Crystal & Space group & Case & Functional & Remark & Result & experiment \\
\hline
YGaInN3 & Cc & - & PET-MAD-S 1.6+D3(BJ) (machine-learned potential) & - & bulk modulus B_0 144 GPa & - \\
(001)-oriented LiH surface & Fm-3m, #225 & 10.1 Å thick film & PBE0@PBE & - & calculated E_g (direct) 4.440 eV & - \\
alpha-SnO & P4/nmm, #129 & ultrathin sheet, 1 layer thick & rev-vdW-DF2 & - & E_vac − E_VBM 5.60 eV & SnO (P4/nmm): ionisation energy = 4.65 eV (film, p-type, measured in air, photoelectron spectroscopy in air) \\
(100)-oriented Al3PAs2 surface & I-4m2, #119 & 10.0 Å thick film & DFT-PBE & - & electron affinity 4.56 eV & - \\
Ni7Au & Fm-3m, #225 & Co replacing Au, 1 of 4 replaced & DFT-PBEsol & - & electronic density of states near the Fermi level (within about 0.4 eV) 1.480 states/eV per atom; largest on-site spin moment 1.801 Bohr magnetons & - \\
(001)-oriented SC16 AlAs surface & - & 3.5 Å thick film & DFT-PBEsol & - & surface energy γ 0.50 J m⁻² & - \\
Mg3SSe2 & P-3m1, #164 & - & DFT (r2SCAN) & - & a 3.800 angstrom; c-axis length 9.310 angstrom; D_calc 3.749 g/cm³; mean nearest-neighbour (NN) spacing 2.676 angstrom; shortest interatomic contact 2.643 angstrom & - \\
InS & P6_3/mmc, #194 & - & PBE0@PBE & doubtful: the k-mesh, or the interpolation on it, may be too coarse & calculated E_g (direct) 2.281 eV & InS (β, orthorhombic): smallest direct gap = 2.58 eV \\
As4S3Se3 & - & ultrathin sheet & HSE06@PBE & doubtful & electron affinity 4.15 eV & - \\
Ge2Si & C2/m, #12 & - & DFT (r2SCAN) & - & d_min (non-H atoms only) 2.349 angstrom & - \\
GaAl3O6 & R3, #146 & - & DFT-PBEsol & - & mean atomic volume 8.8 A^3/atom & - \\
(001)-oriented bcc Fe surface & Im-3m, #229 & 4.3 Å thick film & DFT-PBE & - & electronic density of states near the Fermi level (within about 0.2 eV) 1.220 states/eV per atom; spin polarization ratio near the Fermi energy -70.46 %; largest on-site spin moment 2.959 Bohr magnetons & - \\
WMoS2Te2 & Cm & - & vdW-DF-C09 & - & ΔH_f -0.55 eV/atom & - \\
CdMg3O4 & Amm2, #38 & - & DFT-PBE & - & mean atomic volume 14.2 A^3/atom & - \\
defect chalcopyrite CdIn2Se4 & I-4 & neutral In-on-Cd antisite, 35-atom cell, from the pure elements & r2SCAN+D4 & doubtful: it includes the strain energy of another functional's geometry & E_f 0.91 eV & - \\
(11-20)-oriented SrZrO2 surface & R3m, #160 & 7.3 Å thick film & DFT (r2SCAN) & - & surface energy γ 0.52 J m⁻² & - \\
TlIn2SbS4 & I-42m, #121 & - & DFT-PBE & - & D_calc 4.769 g/cm³; mean nearest-neighbour (NN) spacing 2.682 angstrom; a 7.788 angstrom; c-axis length 7.852 angstrom; average nearest-neighbor distance around Tl (CN = 4) 3.220 angstrom; average nearest-neighbor distance around In (CN = 4) 3.176 angstrom & - \\
(10-10)-oriented wurtzite AlN surface & - & 10.8 Å thick film & DFT-PBEsol & - & E_vac − E_VBM 5.73 eV & AlN (P63mc): ionisation energy = 9.5 eV (air-exposed epitaxial film, unchanged after sputter and anneal, synchrotron ARUPS) \\
ZrNiSi2 & Pmn2_1, #31 & - & DFT-PBEsol & - & electronic density of states near the Fermi level (within about 0.2 eV) 0.284 states/eV per atom & - \\
Li3PSe2S2 & Fmm2, #42 & - & DFT (r2SCAN) & - & mean atomic volume 21.2 A^3/atom & - \\
gamma-InSe & R3m & sheet, 3 layers & r2SCAN+D3(BJ) & - & E_vac − E_VBM 5.76 eV & - \\
CdZnSSe & R3m, #160 & P replacing S, dopant: P, 25% & PBE+D3(BJ) & - & calculated width of the largest electronic gap close to E_F 0.858 eV; calculated energy gap between occupied and unoccupied states 0.000 eV & Cd0.5Zn0.5S0.5Se0.5 (wurtzite, P63mc): band gap = 2.43 eV (film, 300 K, optical transmission) \\
WMoSi4 & C2/m & (100) surface, 11.7 Å film & DFT-PBEsol & - & workfunction 4.50 eV & - \\
CuGaSSe & Cc, #9 & - & DFT-PBEsol & without LO-TO splitting & highest Γ-point phonon frequency 335 1/cm & - \\
Janus PtSSe & P3m1 & sheet, 4 layers & DFT (LDA) & doubtful & electronic density of states near the Fermi level (within about 0.2 eV) 0.173 states/eV per atom & - \\
YAlO3 & - & (11-20) film, about 11 Å thick (on the ordered crystal's own axes), with S for the outermost O & HSE06@PBE & - & electron affinity 3.68 eV & - \\
Zr2SeTe3 & P3m1, #156 & neutral Se vacancy, supercell of 24 atoms & PBE+D3(BJ) & - & electronic density of states near the Fermi level (within about 0.4 eV) 0.446 states/eV per atom & - \\
(11-20)-oriented In5P4As surface & R3m, #160 & 4.2 Å thick film & DFT-PBE & - & surface energy γ 0.43 J m⁻² & - \\
SiGe & I-4m2, #119 & neutral Ge vacancy (next to 4 Ge), 30-atom cell, Si-rich growth conditions & DFT-PBEsol & - & E_f 2.52 eV & - \\
Sb2SSeI2 & Pmn2_1, #31 & - & PBE+D3(BJ) & - & a 4.082 angstrom; unit-cell edge length b 8.548 angstrom; c-axis length 10.25 angstrom & - \\
rock-salt TiC & Fm-3m & - & DFT (LDA) & - & electronic density of states near the Fermi level (within about 0.4 eV) 0.163 states/eV per atom & - \\
CaNiH3 & R-3m & Cd substituting for Ca, 1 in 7 & DFT-PBEsol & - & a 4.892 angstrom; c-axis length 6.017 angstrom; average distance from the dopant site to its 12 nearest neighbors 2.542 angstrom; volumetric strain based on volume per atom -1.365 % & - \\